Simulation summary

According to PBEsol, CoIrTiSi (F4̄3m) (remark: not the ground state; without LO-TO splitting) has an ω_max(Γ) of 296 cm⁻¹.
When ZrBaO3 (Pm-3m) is measured, the Debye temperature is 544 K (from elastic constants, ultrasonic pulse echo). According to rigid-ion Morse (force field), ZrBaO₃ (I4/mcm) (remark: doubtful) has a polycrystalline longitudinal sound velocity of 7.170 km/s, a polycrystalline shear wave velocity of 4.096 km/s and a Debye temperature (elastic) of 552.2 K.
At the HSE06 level, Sr4Se3Te (I4/mmm) shows a G_Hill of 26.77 GPa, a modulus of elasticity (Hill average) of 65.92 GPa, a single-crystal elastic constant C11 of 93.13 GPa, a single-crystal elastic constant C12 of 14.18 GPa, a single-crystal elastic constant C13 of 14.57 GPa and a single-crystal elastic constant C33 of 94.99 GPa.
According to r2SCAN, substitutional Co on the Mg site (4-fold site) in Mg₉Si₅ (P6₃/m) (1 in 18) has a density of electronic states g(E) within roughly 0.4 eV on either side of the Fermi level of 0.272 states/eV per atom.